With DFT-PBE, we obtain for the (010) surface of SnSi2Ge3 [Imm2] (6.1 Å film, hydrogen-capped) a theoretical band gap of 0.87 eV.

Calculations on the (11-20) face of Ge3Si [P3m1] (H-passivated thin film, t = 10.0 Å) with DFT-HSE06 yield a theoretical band gap of 1.76 eV.

With DFT-PBE, we obtain for the (110) face of BeFeCoSi [F-43m] (5.6 Å slab) (remark: doubtful) a theoretical band gap of 0.00 eV.

Calculations on a 2D slab of Zr2S2SeTe [Pm] (1 ML) with WC yield a theoretical band gap of 0.00 eV.

With PBE0@PBE, we obtain for orthorhombic magnesium silicon nitride [Pna2_1] a theoretical band gap of 6.39 eV. When it is measured, the band gap is 5.6 eV (wurtzite-type superstructure, orthorhombic, powder, X-ray absorption and emission spectroscopy).

Calculations on a sheet of GeP [C2/m] (1 layer) with r2SCAN+rVV10 yield a theoretical band gap of 1.94 eV. Experimentally, bulk GeP (C2/m) has a band gap of 0.9 eV.

With DFT-PBEsol, we obtain for In2GeSiO7 [Cm] a theoretical band gap of 2.46 eV.

Calculations on a film with its surfaces parallel to the (001) planes of MnB (manganese monoboride) (~8 Å thick, outermost Mn replaced by Fe) with revPBE yield a theoretical band gap of 0.00 eV.

With HSE06@PBE, we obtain for a sheet of MgAu2SiS4 [Pmn21] (2 layers) (remark: doubtful: the step to a band edge, which was taken from another method's bands, may not hold here) a theoretical band gap of 2.67 eV.

Calculations on the (110) face of tetrataenite (NiFe) (7.1 Å slab) with vdW-DF2 yield a theoretical band gap of 0.00 eV.

Calculations on Al3GaP4 [P-43m] with HSE06@PBE yield a theoretical band gap of 2.31 eV.

Calculations on the (100) face of TaW [Cmmm] (9.7 Å slab) with DFT-PBEsol yield a theoretical band gap of 0.00 eV.

With DFT-PBEsol, we obtain for the (110) face of zincblende boron nitride (5.1 Å slab) a theoretical band gap of 2.46 eV. As measured, bulk BN (zincblende, F-43m) has a band gap of 6.4 eV (300 K).

Calculations on chalcopyrite CuBS2 with DFT-PBE yield a theoretical band gap of 1.72 eV. In the lab, CuBS2 (I-42d) shows a band gap of 3.61 eV (powder, UV-Vis diffuse reflectance).

Calculations on the (110) face of ScAlN2 [P4/mmm] (15.0 Å slab) with DFT-HSE06 yield a theoretical band gap of 2.27 eV.

With DFT-PBE, we obtain for the (101) face of Ta2Si (ditantalum silicide) [I4/mcm] (7.7 Å slab) a theoretical band gap of 0.00 eV. Experiment gives bulk Ta2Si (I4/mcm) a band gap of 0 eV (metallic, no gap).

Calculations on the (100) face of Au4NI [I-4m2] (14.4 Å slab) with DFT-PBEsol yield a theoretical band gap of 0.00 eV.

Calculations on the (010) face of InAlGa2P4 [Cm] (4.0 Å slab) with HSE06@PBE yield a theoretical band gap of 2.78 eV.

With r2SCAN+rVV10, we obtain for a 2D slab of SnBiSbTe4 [C2/m] (thickness of 2 layers) a theoretical band gap of 0.64 eV.

With HSE06@PBE, we obtain for the (11-20) surface of CsRbI2 [R-3m] (5.4 Å film) a theoretical band gap of 4.60 eV.

With DFT-PBEsol, we obtain for Te3Se [Im-3m] a theoretical band gap of 0.00 eV.

With HSE06@PBE, we obtain for the (010) face of SrCa3O4 [C2/m] (6.9 Å slab) a theoretical band gap of 3.53 eV.

Calculations on GeSiO4 [Pc] with PBE0@PBE yield a theoretical band gap of 7.23 eV.

Calculations on the (010) face of TiO2 (titanium(IV) oxide) [Pnma] (9.2 Å slab) with DFT-r2SCAN yield a theoretical band gap of 3.54 eV. Measurements on bulk TiO2 (anatase, I41/amd) find a band gap of 3.29 eV.